PET-OMat-S (machine-learned potential) predicts that Ga2Al2As3Bi [Pm] (ε_biax = -1.5% in the (001) plane) has a strain energy of 4.614 meV/atom and an average in-plane normal stress (+ tensile, − compressive) of -1.912 GPa. DFT (PBE) gives HfZr2Ta2N5 [R-3m] (remark: doubtful: it includes the strain energy of another functional's geometry) a formation enthalpy of -1.4 eV atom⁻¹. DFT (PBEsol) predicts that Ir3Ru4Re [P3m1] (-3% biaxial strain in (11-20), no Poisson relaxation) has a calculated energy band gap of 0.0 eV. DFT (PBEsol) gives HfPdAl [F-43m] (remark: without LO-TO splitting) an ω_max(Γ) of 247 1/cm. DFT (PBEsol) gives L12 Pt3Mn (spins antiparallel between neighbouring (110) planes) a ρ_calc of 18.28 g cm⁻³ and a mean nearest-neighbor separation of 2.739 Å. DFT (PBEsol) gives GeZrO4 [P21/m] (+2% uniaxial strain along [010], other dimensions held) (remark: doubtful) a mh* (harmonic average over directions) of 2.829 m_0. PW91 predicts that fcc platinum has an electronic density of states near the Fermi level (within about 0.2 eV) of 1.901 states/eV per atom and an average Fermi velocity of 3.985 10⁵ m/s. PBE+D3(BJ) gives Sn2RbNaI6 [P4/mmm] a cell volume per atom of 49 Å^3/atom. r2SCAN meta-GGA predicts that GeBiSbS4 [Cm] has a calculated energy band gap of 0.3 eV. WC predicts that TaYCaBaO6 [F-43m] has an effective mass of electrons of 0.59 m_0. SevenNet-0 (machine-learned potential) predicts that Ba2GeTe3 [P-3m1] has a formation enthalpy of -1.2 eV atom⁻¹. PET-OMat-S (machine-learned potential) gives Ir2PtCoSi4 [Pm] a compression modulus of 195 GPa. DFT (PBEsol) gives BiNbNa2O6 [R-3] a cell volume per atom of 12 Å^3/atom. DFT (PBEsol) gives Al6N5P [Cm] a calculated direct band gap of 0.614 eV. PET-OMat-S (machine-learned potential) predicts that MnCoP [P-62m] (+2.4% biaxial strain in the (0001) plane, other dimensions held) has a strain energy of 15.50 meV/atom and an average in-plane normal stress (+ tensile, − compressive) of 8.970 GPa. PET-MAD-S 1.6 (machine-learned potential) gives TiW4Ru5 [P4/mmm] (+2.4% biaxial strain in the (001) plane, other dimensions held) a strain energy of 31.85 meV/atom and an average in-plane normal stress (+ tensile, − compressive) of 14.41 GPa. MACE-MPA-0 (machine-learned potential) gives Co3Ti3SiGe2 [P-6] a cell volume per atom of 14 Å^3/atom. DFT (PBE) gives PbZnV4C2 [P-6m2] an electronic density of states near the Fermi level (within about 0.2 eV) of 0.775 states/eV per atom. MACE-MPA-0 (machine-learned potential) gives Cu2Sb [P4/nmm] a cell volume per atom of 16 Å^3/atom. In experiments on it, the volume is 16.28 Å³/atom (diffraction). HSE06 hybrid DFT gives TiZn2GeO6 [R3] a calculated energy band gap of 4.3 eV. DFT (PBEsol) gives zeta phase Zn13Fe (ε_biax = +1.6% in the (001) plane) an electronic density of states near the Fermi level (within about 0.4 eV) of 0.282 states/eV per atom and an average in-plane normal stress (+ tensile, − compressive) of 2.831 GPa. DFT-LDA predicts that SnGeSeTe [Pmm2] has a softest optical mode frequency at q = 0 (negative if unstable) of 29.46 1/cm. r2SCAN+rVV10 predicts that Ti2SrB2O7 [R32] has a largest atomic spin magnetic moment of 0.933 Bohr magnetons. r2SCAN meta-GGA predicts that ordered Mg0.4Zn0.6O [Imm2] (ε_biax = +3% in the (010) plane) has an effective mass of electrons of 0.27 m_0.